Computed values

- CaCu2O3 (Pmmn, #59), +1% biaxial (001) strain at constant perpendicular cell length: MGGAC calculated band-gap energy 0.00 eV
- Tl2In2SbTe3 (Imm2, #44): DFT-HSE06 calculated band-gap energy 0.00 eV
- CoPt (Pnma, #62): DFT-HSE06 calculated band-gap energy 0.00 eV [measured: CoPt (P4/mmm): band gap 0 eV (metallic, no gap)]
- Au3Zn (Immm, #71), with the lattice vectors of Au3Al: WC calculated band-gap energy 0.00 eV
- C2As2F12N2Te4 (P21/c, #14), 1 GPa: r²SCAN+rVV10 calculated band-gap energy 1.75 eV
- LaSbO4 (I41/a): SOGGA11-X calculated band-gap energy 6.82 eV
- Ca3WO6 (P21/c, #14): DFT-HSE06 calculated band-gap energy 4.72 eV [measured: band gap 3.6 eV (powder, diffuse reflectance)]
- SrMg2Pd (Cmcm): DFT (LDA) calculated band-gap energy 0.00 eV